Simulation summary

When ordered PbS0.2Se0.8 (C2/m) (-1% biaxial strain parallel to (001)) is calculated with GFN1-xTB (tight binding), the atomic volume is 25.1 Å3/atom.
We ran PBEsol on URh2Ge2 (Fmmm) and found that its atomic volume is 16.8 Å3/atom.
When C6H8As2 (P2_1/c) is calculated with HSE06+D3, the atomic volume is 11.2 Å3/atom.
We ran PBEsol on Cd6SnS3Se4 (Cm) and found that its atomic volume is 21.7 Å3/atom.
We ran PBEsol on orthorhombic tridymite (SiO2) (C222_1) (-1% strain applied along the [100] axis) and found that its atomic volume is 15.2 Å3/atom. Measurements on unstrained SiO2 (C2221) find a volume of 15.08 Å³/atom (diffraction).
We ran PET-MAD-S 1.6 (machine-learned potential) on ordered Hg0.4Cd0.6S (R3m) and found that its atomic volume is 25.7 Å3/atom.
We ran PBEsol on SrCa2Pd9 (R-3m) and found that its atomic volume is 18.2 Å3/atom.
We ran PBEsol on CuCrO2 (P6_3/mmc) (parallel spins) and found that its atomic volume is 10.8 Å3/atom. Experimentally, CuCrO2 (P63/mmc) has a volume of 10.92 Å³/atom (diffraction).
When Ti2NbMoSe8 (Cm) is calculated with rVV10, the atomic volume is 22.5 Å3/atom.
We ran HSE06 on AgCdGaTe3 (Cc) and found that its atomic volume is 32.4 Å3/atom.
When Ca2SiS4 (P2_1/m) is calculated with PET-OMat-S (machine-learned potential), the atomic volume is 22.7 Å3/atom.
When Mg3YLu2Rh2Au (Amm2) is calculated with r2SCAN, the atomic volume is 20.5 Å3/atom.
We ran r2SCAN on CaPdPO6 (P312) (-1.2% biaxial strain in the (0001) plane) and found that its atomic volume is 11.3 Å3/atom.
When Co3AgAl4 (Im-3m) is calculated with MACE-MPA-0 (machine-learned potential), the atomic volume is 12.8 Å3/atom.
When SrLa2Cu3Ag3 (P-62m) (-0.8% strain applied along the [11-20] axis) is calculated with PBEsol, the atomic volume is 22.3 Å3/atom.
We ran rev-vdW-DF2 on rock-salt LuBi (Fm-3m) (-0.5% strain applied along the [001] axis) and found that its atomic volume is 29.9 Å3/atom.
When TaPtTe5 (Cmcm) (+1.5% biaxial strain parallel to (010)) is calculated with rev-vdW-DF2, the atomic volume is 28.6 Å3/atom.
When CaAlF6 (Fm-3m) is calculated with r2SCAN-L, the atomic volume is 16.4 Å3/atom.
When V3W2Al (P4/mmm) is calculated with PBEsol, the atomic volume is 14.2 Å3/atom.
When Ag2ZnSiSSe3 (Cm) (ordered Cm structure with 50% unlike-atom pairs) is calculated with r2SCAN, the atomic volume is 23.3 Å3/atom.
We ran PBEsol on Ta2O5 (C2/m) (+1.6% strain applied along the [001] axis) and found that its atomic volume is 18.1 Å3/atom. In experiments on unstrained Ta2O5 (Pmmm), the volume is 12.73 Å³/atom (diffraction).
When Li2SnGeS4 (Cm) (-0.5% biaxial strain parallel to (100)) is calculated with r2SCAN, the atomic volume is 21.5 Å3/atom.
When Sr2NiO3F (P4/nmm) is calculated with r2SCAN, the atomic volume is 13.3 Å3/atom.
We ran optPBE-vdW on Ga6NP4As (P3m1) (at 10 GPa) and found that its atomic volume is 18.0 Å3/atom.